WOSe in P-6m2, -1.5% uniaxial strain along [0001] by HSE (remark: doubtful: the step to a band edge, which was taken from another method's bands, may not hold here) → calculated band-gap energy 0.0 eV
rock-salt NbC, -1.6% biaxial strain in the (001) plane by MEAM (force field) (remark: without LO-TO splitting) → maximum zone-center phonon frequency (no LO-TO splitting) 553 cm-1; vs observed: unstrained NbC (Fm-3m): zone-centre TO phonon = 17 THz (zone-centre optical mode, TO and LO not distinguished)
MnFePd intermetallic in P3m1 by DFT-LDA → formation energy per atom 0.1 eV atom⁻¹
Hf3Si3N8 in R3, on the lattice of Hf3Ge3N8 by GGA-PBEsol → static dielectric constant ε0 15
LaAgSe2 (lanthanum silver selenide) in P2_12_12_1 by GGA-PBEsol → hole conductivity effective mass (directional harmonic mean) 0.782 m_0
WIrO6 (tungsten iridium oxide) in P4/mmm, -2.4% uniaxial strain along [001] by PET-OMat-S (machine-learned potential) → V/N 14 Å3/atom
In5GaN6 in P3m1, -1% uniaxial strain along [11-20] by PET-OMat-S (machine-learned potential) → E_strained − E_unstrained 0.740 meV/atom, uniaxial stress (tension positive) -1.591 GPa
MnCo4Ni3 intermetallic in P-4m2, +2% uniaxial strain along [001] by MEAM (force field) → V/N 11 Å3/atom
ordered WGe0.5Si1.5 in Cm, -1.2% biaxial strain in the (001) plane by GGA-PBE → lattice parameter a 8.509 Å, b lattice parameter 3.220 Å, cell parameter along the c axis 6.549 Å, mass density 10.46 g/cm³, avg. NN distance rNN 2.608 Å, shortest Ge nearest-neighbour distance 2.620 Å
FeCo2Ni4Ag intermetallic in Pmm2 by vdW-DF2 (remark: doubtful: it includes the strain energy of another functional's geometry) → formation energy per atom 0.2 eV atom⁻¹
CoTi intermetallic in Pm-3m, on the lattice of CoAl by r²SCAN → density of electronic states g(E) within roughly 0.2 eV on either side of the Fermi level 0.598 states/eV per atom, mean carrier speed at the Fermi energy 4.711 10⁵ m/s, near-EF spin polarization 67.76 %
V4CN3 in Pm-3m by RPBE → ν (Hill average) 0.266, aggregate compressional wave velocity VP 9.303 km/s, shear sound speed (polycrystalline) 5.250 km/s, elastic Debye temperature θD 838.9 K
rock-salt InAs in Fm-3m, -0.8% biaxial strain in the (111) plane by SCAN → V/N 23 Å3/atom; vs observed: unstrained InAs (F-43m): volume = 27.79 Å³/atom (diffraction)
ordered Hf0.5Zr0.5Se2 in Pc, +1% biaxial strain in the (010) plane by GGA-PBE → V/N 24 Å3/atom
ScBiMn2O6 (scandium bismuth manganese oxide) in R3 by PET-OMat-S (machine-learned potential) → Voigt–Reuss–Hill shear modulus 58.23 GPa, E_VRH 151.3 GPa, elastic modulus C11 233.9 GPa, elastic modulus C12 116.8 GPa, elastic modulus C13 78.06 GPa, elastic modulus C33 156.0 GPa
ZrPtS4 in C2/m by rVV10 → conduction-band effective mass 0.39 m_0
ZnMgGe2O6 in R3, -0.8% uniaxial strain along [0001] by SevenNet-0 (machine-learned potential) → E_strained − E_unstrained 0.448 meV/atom, uniaxial stress (tension positive) -1.749 GPa
TlGaBi2 intermetallic in P4/mmm, on the lattice of TlInBi2 by SevenNet-0 (machine-learned potential) → Voigt–Reuss–Hill shear modulus 3.34 GPa, E_VRH 9.63 GPa, elastic modulus C11 34.35 GPa, elastic modulus C12 30.43 GPa, elastic modulus C13 23.95 GPa, elastic modulus C33 29.29 GPa
BaSnNb2O6 (barium tin niobium oxide) in P4/mmm, -1% biaxial strain in the (001) plane by SevenNet-0 (machine-learned potential) → E_strained − E_unstrained 2.908 meV/atom, mean biaxial stress (tension positive) -3.371 GPa
MnFePt2 in Pmmm by MACE-MPA-0 (machine-learned potential) (remark: not the ground state; without LO-TO splitting) → maximum zone-center phonon frequency (no LO-TO splitting) 229 cm-1
W2Rh3Co3 intermetallic in Amm2 by DFT-LDA → magnetization M 0.0 μ_B/atom
NiCdSi2O6 in C2/c by PET-OMat-S (machine-learned potential) → V/N 12 Å3/atom
LiNaB2O4 in I-4, at 3 GPa by GGA-PBE → lattice parameter a 4.453 Å, cell parameter along the c axis 19.28 Å, mass density 3.011 g/cm³, avg. NN distance rNN 1.648 Å, shortest Na nearest-neighbour distance 2.168 Å, maximum first-shell Na–neighbour separation r_max 2.192 Å
Fe2CoPd intermetallic in P4/mmm by EAM (force field) → incompressibility 156 GPa
Sr2TiMnO6 (strontium titanium manganese oxide) in P4/mmm, at 12 GPa by GGA-PBE (remark: not the ground state) → largest on-site spin moment 2.417 μB
TiO2 in P3221 by mBJ (remark: doubtful) → hole conductivity effective mass (directional harmonic mean) 2.401 m_0; vs observed: TiO2 (anatase, I41/amd): hole mass = 0.8 m_e (298 K)
NbTaLiNaO6 in C2, -1% uniaxial strain along [001] by HSE06@PBE → calculated band-gap energy 5.8 eV
SnPtS4 in P2/m by MACE-MPA-0+D3(BJ) (machine-learned potential) → V/N 20 Å3/atom
SnSi5Ge6 in P-4m2, +1.12% shear strain between [110] and [001] by GFN1-xTB (tight binding) (remark: doubtful: the gap is so narrow that the bands may be inverted) → hole conductivity effective mass (directional harmonic mean) 0.161 m_0
NaAs (sodium arsenide) in P4/mmm by PET-MAD-S 1.6 (machine-learned potential) → V/N 20 Å3/atom
SrRuO3 (strontium ruthenium oxide) in Cmcm by DFT-LDA (remark: doubtful: it includes the strain energy of another functional's geometry) → formation energy per atom -2.2 eV atom⁻¹
tetragonal TiPbO3, +3.6% biaxial strain in the (100) plane by GGA-PBE → relative permittivity εr (electronic contribution, averaged over directions) 6.627, isotropically averaged refractive index n(λ → ∞) 2.574; vs observed: unstrained TiPbO3 (P4mm): electronic permittivity = 6.25, refractive index = 2.668 (ceramic, at 633 nm)